Computed values

crystal  space group  system  functional  remark  result  lab value
manganese selenide (MnSe)  I-4m2  keeping the MnS lattice  PBEsol  -  net spin moment 0.0 Bohr magnetons per atom  -
VF3  R-3c  -  PBE  -  highest spin magnetic moment among all atomic sites 1.880 Bohr magnetons  -
ordered Ba$_{0.5}$Ca$_{0.5}$TiO$_3$  Imm2  -  rigid-ion Morse (force field)  doubtful  volume per atom 12 A^3/atom  -
perovskite KMgF$_3$  Pm-3m  under biaxial strain of +3% in the (001) plane, other dimensions fixed  PBEsol  without LO-TO splitting  top zone-centre optical mode 463 cm^-1  unstrained KMgF3 (Pm-3m): highest zone-centre phonon = 456.7 cm⁻¹ (single crystal, infrared reflectivity at room temperature)
SrZnPF  P4/nmm  -  PBEsol  -  unit-cell parameter a 3.981 Å; lattice constant c 8.891 Å; theoretical density 4.784 g/cm³; mean nearest-neighbour distance 2.456 Å  a = 4.032, c = 9.011 Å (diffraction)
ordered Ga$_{0.5}$Al$_{0.5}$N  P3m1  -1.5% isotropic strain within the (0001) plane  B3LYP  -  computed energy gap 4.6 eV  -
ordered Sn$_{0.5}$GeSi$_{1.5}$N$_4$  C2/m  +1.2% [100] uniaxial strain  LDA  -  volume per atom 10 A^3/atom  -
lead aluminum tantalum oxide (Pb$_2$AlTaO$_6$)  P4/mmm  -  SevenNet-l3i5+D3(BJ) (machine-learned potential)  -  formation energy -2.3 eV atom⁻¹  -
NaMnVO5  Pmn21  -  PBE+U  -  volume per atom 13 A^3/atom  -
ordered Rb$_{0.5}$K$_{0.5}$VF$_5$  Pmc2$_1$  -  r2SCAN  -  highest spin magnetic moment among all atomic sites 0.960 Bohr magnetons  -
MgAl2ZrO6  R32  at 4.5 GPa  PBE  -  volume per atom 9 A^3/atom  -
zinc tin oxide (ZnSnO$_2$)  P4mm  -  PBEsol+D3  without LO-TO splitting  top zone-centre optical mode 525 cm^-1  -
TlBPAs  R3m  -3% isotropic strain within the (11-20) plane  PET-OMAD-S (machine-learned potential)  -  volume per atom 19 A^3/atom  -
In4Te2SeS  P3m1  +1% uniaxial strain along [11-20]  PBE+D3(BJ)  doubtful: the gap is so narrow that the bands may be crossed or inverted  computed energy gap 0.1 eV  -
corundum-type Rh$_2$O$_3$  -  +1.5% isotropic strain within the (10-10) plane  PBE  -  lattice constant c 14.25 Å; theoretical density 7.626 g/cm³; mean nearest-neighbour distance 2.058 Å; shortest O nearest-neighbour distance 2.058 Å; maximum first-shell O–neighbour separation r$_{max}$ 2.102 Å; perpendicular strain ε$_⊥$ along the (10-10) normal -1.507 %  unstrained Rh2O3 (D5_1 type (corundum), R-3c): a = 5.11, c = 13.83 Å; unstrained Rh2O3 (rhombohedral, R-3c): density = 8.2 g/cm³
orthorhombic RuB$_2$  -  under biaxial strain of +2.4% in the (001) plane, other dimensions fixed  r2SCAN+rVV10  -  N(E) within ~0.2 eV of E$_F$ 0.194 states/eV per atom; energy difference ΔE with respect to the unstrained lattice 20.94 meV per atom; average in-plane normal stress (+ tensile, − compressive) 15.01 GPa  -
BaI2  P-62m  -  HSE06@PBE  -  computed energy gap 3.9 eV  -
ordered Ge$_{0.5}$Sn$_{0.25}$Si$_{0.25}$N  I-4  -  PBE  -  volume per atom 14 A^3/atom  -
T′-Pr$_2$CuO$_4$  -  +1.6% isotropic strain within the (001) plane  PBE  -  N(E) within ~0.2 eV of E$_F$ 1.734 states/eV per atom; spin polarisation of the electronic states near the Fermi level 95.28 %; highest spin magnetic moment among all atomic sites 1.714 Bohr magnetons; energy difference ΔE with respect to the unstrained lattice 7.240 meV per atom; average in-plane normal stress (+ tensile, − compressive) 5.662 GPa  unstrained Pr2CuO4 (I4/mmm): ordered moment = 0.4 μB (for Cu, neutron diffraction)
rock-salt KI  -  -  PET-OMAD-S (machine-learned potential)  -  volume per atom 43 A^3/atom  volume = 44.09 Å³/atom (diffraction)
rubidium indium selenide (RbIn$_3$Se$_2$)  P-3m1  keeping the RbAu$_3$Se$_2$ lattice  PBEsol  -  N(E) within ~0.2 eV of E$_F$ 0.618 states/eV per atom  -
NaNbSeS  P-6m2  -2.25% [0001] uniaxial strain  MACE-MPA-0 (machine-learned potential)  -  volume per atom 19 A^3/atom  -
rock-salt ZrN  Fm-3m  +3% uniaxial strain along [111]  PET-OMat-S (machine-learned potential)  without LO-TO splitting  top zone-centre optical mode 457 cm^-1  -
ZrSiC$_2$  P3m1  -  PW91  -  computed smallest direct gap 0.797 eV  -
phenacite-type Ge$_3$N$_4$  -  starting from the P63 structure  PBEsol  doubtful: it includes the strain energy of another functional's geometry  ΔE (vs. P63/m phase) 0.03 meV per atom  -
W-Cu compound WCu  Pm-3m  -  rev-vdW-DF2  -  N(E) within ~0.2 eV of E$_F$ 1.105 states/eV per atom; mean carrier speed at the Fermi energy 4.046 10⁵ m/s  -
CsCl-type VRu  -  -2% isotropic strain within the (001) plane  SevenNet-l3i5 (machine-learned potential)  -  volume per atom 14 A^3/atom  unstrained VRu (Pm-3m): volume = 13.50 Å³/atom (diffraction)
ordered Si$_{0.5}$Ge$_{0.5}$  P-6m2  -0.5% isotropic strain within the (10-10) plane  MS2  -  volume per atom 21 A^3/atom  -
14H-SiC  -  -2.4% isotropic strain within the (0001) plane  PBEsol  -  electron effective mass m* 0.49 m_0  unstrained SiC (α, wurtzite, P63mc): electron mass = 0.6 m_e
Ti-Mo-Al compound TiMoAl$_2$  Pmmm  under 3 GPa  PBEsol  -  unit-cell parameter a 2.708 Å; unit-cell edge length b 4.075 Å; lattice constant c 5.421 Å; theoretical density 5.489 g/cm³; mean nearest-neighbour distance 2.685 Å; ⟨d⟩ from the Mo site to its 12 NNs 2.760 Å  -
Co-Fe compound CoFe  Cmmm  -  r2SCAN  -  net spin moment 2.3 Bohr magnetons per atom  CoFe (phase not stated): saturation moment per atom = 2.4 μB (293 K)
barium lead zirconium oxide (BaPbZr$_2$O$_6$)  Pmm2  under biaxial strain of +3% in the (010) plane, other dimensions fixed  PBE  -  energy difference ΔE with respect to the unstrained lattice 20.24 meV per atom; average in-plane normal stress (+ tensile, − compressive) 6.505 GPa  -